Simulation summary

crystal	space group	system	functional	atomic volume [Å³/atom]	experiment
cesium gallium phosphide CsGaP	Immm	-	r2SCAN+rVV10	32.1	-
LiAlSe2	I-42d	-	r²SCAN	23.2	-
titanium tungsten boride Ti$_2$WB$_2$	P4/mbm	spin polarization neglected	r²SCAN	11.5	-
copper hafnium telluride Cu$_4$HfTe$_4$	P-43m	-	r2SCAN+rVV10	24.4	-
Li$_2$TeCl$_6$	P-31m	-	r2SCAN+rVV10	23.0	-
holmium vanadium oxide HoVO$_3$	Pnma	-	r2SCAN+U+rVV10	11.0	volume = 11.35 Å³/atom (diffraction)
α-Zr$_2$O(PO$_4$)$_2$	C2/m	-	r²SCAN	13.3	Zr2O(PO4)2 (Cmce): volume = 13.06 Å³/atom (diffraction)
sodium zinc sulfide Na$_2$Zn$_2$S$_3$	P2$_1$/c	-	HSE	21.7	-
copper titanium tungsten oxide Cu$_8$Ti$_{15}$WO$_{40}$	P1	-	r²SCAN	10.7	-
Ca$_2$Ga$_2$GeO$_7$	P2$_1$	-	r²SCAN	13.4	-
strontium bismuth gold oxide Sr$_{20}$BiAu$_7$O$_{32}$	I-42m	-	r2SCANh	15.2	-
Ga3AsTeSe2	Cm	-	r2SCAN+rVV10	25.4	-
yttrium nickel telluride Y$_3$NiTe	C2/m	-	r²SCAN	26.1	-
Mg$_3$Te$_2$Se	Cc	-	r²SCAN	31.1	-
intermetallic Ti$_2$WRh$_9$	R3m	-	r²SCAN	14.0	-
Pd$_8$Ge$_2$P	C2/m	-	r²SCAN	14.9	-
Cd3Nb(H2PO3)8·4H2O	P1	-	r2SCAN+rVV10	10.1	-
α-GeTe	-	-	r2SCAN+rVV10	27.2	GeTe (Fm-3m): volume = 27.16 Å³/atom (diffraction)
titanium thallium carbide Ti$_2$TlC	P6$_3$/mmc	-	r²SCAN	15.3	-
Ca2MoN3	C2/c	-	r²SCAN	14.5	-
rock salt ThN	-	spin polarization neglected	r²SCAN	17.3	ThN (Fm-3m): volume = 17.07 Å³/atom (diffraction)
CeZnGeO	P4/nmm	-	r²SCAN	17.4	-
Ba$_{24}$Pt$_3$HfTi$_{20}$O$_{72}$	P3m1	-	r²SCAN	13.4	-
rock salt EuTe	-	-	r2SCAN+rVV10	34.4	volume = 35.68 Å³/atom (diffraction)
intermetallic Sc$_5$Pt$_3$	P6$_3$/mcm	-	r²SCAN	19.4	-
CuZn2AlS4	I-42m	-	r²SCAN	19.0	-
ζ-Ti$_4$N$_3$	-	-	r²SCAN	10.7	-
BaGa2GeS6	P3	-	r²SCAN	23.7	-
Pt6Cu5	P1	-	r²SCAN	13.8	-
nickel tin telluride Ni$_6$SnTe$_2$	I4mm	-	r²SCAN	15.1	-
CdAl4As4S	Cm	-	r2SCAN+rVV10	23.0	-
intermetallic Y$_2$Ni$_2$In	P4/mbm	-	r²SCAN	19.9	-